{"formula": "RuSb2Te", "sg": "P21/c, no. 14", "case": "temperature: 300, grain: 50", "expt.": "RuSb2Te (alloy, Im-3): thermal conductivity 2.8 W/(m K) (295 K, less the electrons' part, measured total less Wiedemann-Franz part)", "xc": "r2SCAN", "lattice thermal conductivity along c at 300 K by the Boltzmann equation in r2SCAN [W/(m K)]": 10.33, "share of the lattice thermal conductivity in r2SCAN at 300 K that is left in grains of 50 nm [%]": 32}
{"formula": "PbSn3Se4", "sg": "P21/m, no. 11", "case": "temperature: 300", "xc": "r2SCAN+rVV10", "lattice thermal conductivity along c at 300 K by the Boltzmann equation in r2SCAN [W/(m K)]": 0.97}
{"formula": "Ba2ScSbO6", "sg": "Fm-3m, no. 225", "case": "temperature: 300", "xc": "r2SCAN", "lattice thermal conductivity along c at 300 K by the Boltzmann equation in r2SCAN [W/(m K)]": 9.28, "ratio of the lattice thermal conductivity to the linear expansion at 300 K in r2SCAN [MW/m]": 1.07}
{"formula": "GaAl2P3", "sg": "R3m, no. 160", "case": "temperature: 300, grain: 20", "xc": "r2SCAN+rVV10", "lattice thermal conductivity along c at 300 K by the Boltzmann equation in r2SCAN [W/(m K)]": 37.73}
{"formula": "delafossite CuGaO2", "sg": "R-3m", "case": "temperature: 300", "xc": "r2SCAN", "lattice thermal conductivity along c at 300 K by the Boltzmann equation in r2SCAN [W/(m K)]": 41.99}
{"formula": "BeGa2GeP4", "sg": "I-42m", "case": "temperature: 300", "xc": "r2SCAN+rVV10", "lattice thermal conductivity along c at 300 K by the Boltzmann equation in r2SCAN [W/(m K)]": 47.38, "rise in the lattice thermal conductivity in r2SCAN with dispersion forces at 300 K with one isotope of each element [%]": 8.1}
{"formula": "HgAl2GeAs4", "sg": "I-42m, no. 121", "case": "temperature: 300", "xc": "r2SCAN", "lattice thermal conductivity along c at 300 K by the Boltzmann equation in r2SCAN [W/(m K)]": 5.46}
{"formula": "Tl2Zn3Te4", "sg": "C2/c, no. 15", "case": "temperature: 300", "xc": "r2SCAN", "lattice thermal conductivity along c at 300 K by the Boltzmann equation in r2SCAN [W/(m K)]": 0.54}
{"formula": "Cu2SiTe3", "sg": "Cc", "case": "temperature: 300", "xc": "r2SCAN", "lattice thermal conductivity along c at 300 K by the Boltzmann equation in r2SCAN [W/(m K)]": 6.09}
{"formula": "Ca2SeS", "sg": "R-3m, no. 166", "case": "temperature: 300", "xc": "r2SCAN", "lattice thermal conductivity along c at 300 K by the Boltzmann equation in r2SCAN [W/(m K)]": 9.56}
{"formula": "BeGaAsTe", "sg": "R3m, no. 160", "case": "temperature: 300", "xc": "r2SCAN", "lattice thermal conductivity along c at 300 K by the Boltzmann equation in r2SCAN [W/(m K)]": 34.84}
{"formula": "K6Mg3As4S16", "sg": "I-43d", "case": "temperature: 300", "xc": "r2SCAN", "lattice thermal conductivity along c at 300 K by the Boltzmann equation in r2SCAN [W/(m K)]": 0.89}
{"formula": "BeGa2O4", "sg": "R-3, no. 148", "case": "temperature: 300", "xc": "r2SCAN", "lattice thermal conductivity along c at 300 K by the Boltzmann equation in r2SCAN [W/(m K)]": 19.47, "ratio of the lattice thermal conductivity to the linear expansion at 300 K in r2SCAN [MW/m]": 9.69}
{"formula": "BaCu2O4", "sg": "I41/a", "case": "temperature: 300", "xc": "r2SCAN", "lattice thermal conductivity along c at 300 K by the Boltzmann equation in r2SCAN [W/(m K)]": 6.78}
{"formula": "ZnRh2Se4", "sg": "Fd-3m, no. 227", "case": "temperature: 300", "xc": "r2SCAN", "lattice thermal conductivity along c at 300 K by the Boltzmann equation in r2SCAN [W/(m K)]": 14.00}
{"formula": "MoSeS", "sg": "P-3m1", "case": "temperature: 300", "xc": "r2SCAN+rVV10", "lattice thermal conductivity along c at 300 K by the Boltzmann equation in r2SCAN [W/(m K)]": 1.11}